Simulation summary

Within LDA, a neutral N-site vacancy (site 3 of 6) in GaIn5N6 (space group P3m1, no. 156) (36-atom cell, from the pure elements) (remark: doubtful: it includes the strain energy of another functional's geometry) is found to have a formation energy of 2.33 eV.
A (110) slab of diamond cubic Si (space group Fd-3m, no. 227) (13.6 Å film, hydrogen-capped) was studied in PBEsol, where its electron affinity χ equals 3.81 eV.
Within MACE-MPA-0 (machine-learned potential), Al2Ga3In3N8 (space group Pm, no. 6) is found to have a V/N of 12.8 A^3/atom.
SnGeO4 (space group P21/c) was studied in HSE06@PBE, where its calculated Eg^dir equals 2.462 eV.
Within vdW-DF-cx, VMo3Te5S3 (space group Pm) (remark: doubtful: it includes the strain energy of another functional's geometry) is found to have a heat of formation of -0.49 eV/atom.
Within PET-OMat-S (machine-learned potential), a (010) slab of MoWTa (space group Fmm2, no. 42) (11.5 Å film) is found to have a surface energy σ of 2.81 J/m2.
An In-for-Sn substitution in Sn2NbS6 (space group P-3m1, no. 164) (25% In) was studied in vdW-DF-cx, where its density of states within about 0.4 eV of the Fermi energy equals 0.393 states/eV per atom.
Within PBEsol, a (110) slab of rock salt AgCl (space group Fm-3m, no. 225) (3.8 Å film) is found to have an ionization energy of 6.06 eV. In the lab, AgCl (Fm-3m) shows an ionisation energy of 6 eV (photoemission threshold).
Within PBEsol, CdAs2O6 (space group P-31m, no. 162) is found to have a heat of formation of -1.36 eV/atom.
C (space group Fd-3m, no. 227) was studied in PET-OMat-S (machine-learned potential), where its V/N equals 5.7 A^3/atom. In experiments on it, the volume is 5.67 Å³/atom (323 K, diffraction).
A (100) slab of MoW (space group C2/m, no. 12) (4.4 Å film) was studied in MACE-MPA-0 (machine-learned potential), where its surface energy σ equals 2.81 J/m2.
Within r²SCAN, Mo2MnMgN4 (space group P-3m1, no. 164) is found to have a density of states within about 0.2 eV of the Fermi energy of 0.248 states/eV per atom, a degree of spin polarisation around EF of -22.03 % and a largest local magnetic moment (spin contribution) of 2.701 Bohr magnetons.
A 2D slab of Mo3SSe5 (space group Cm, no. 8) (1 layer) was studied in HSE06@PBE (remark: doubtful), where its ionization energy equals 5.35 eV.
A (11-20) slab of GaInPSb (space group P3m1, no. 156) (6.4 Å film) was studied in PBE, where its average nearest-neighbour interatomic distance equals 2.524 Å, its film thickness measured between the outermost atomic centers equals 5.195 Å and its min. internuclear distance equals 2.373 Å.
Within SCAN, SnSi4GeC6 (space group Cm, no. 8) is found to have an electron effective mass m* of 0.31 mₑ.
A neutral Se-site vacancy (site 1 of 3) in Nb2Se3Te (space group P3m1, no. 156) (under +1% of biaxial strain in the (0001) plane, 24-atom cell) was studied in PBE+D3(BJ) (remark: doubtful), where its density of states within about 0.4 eV of the Fermi energy equals 0.571 states/eV per atom.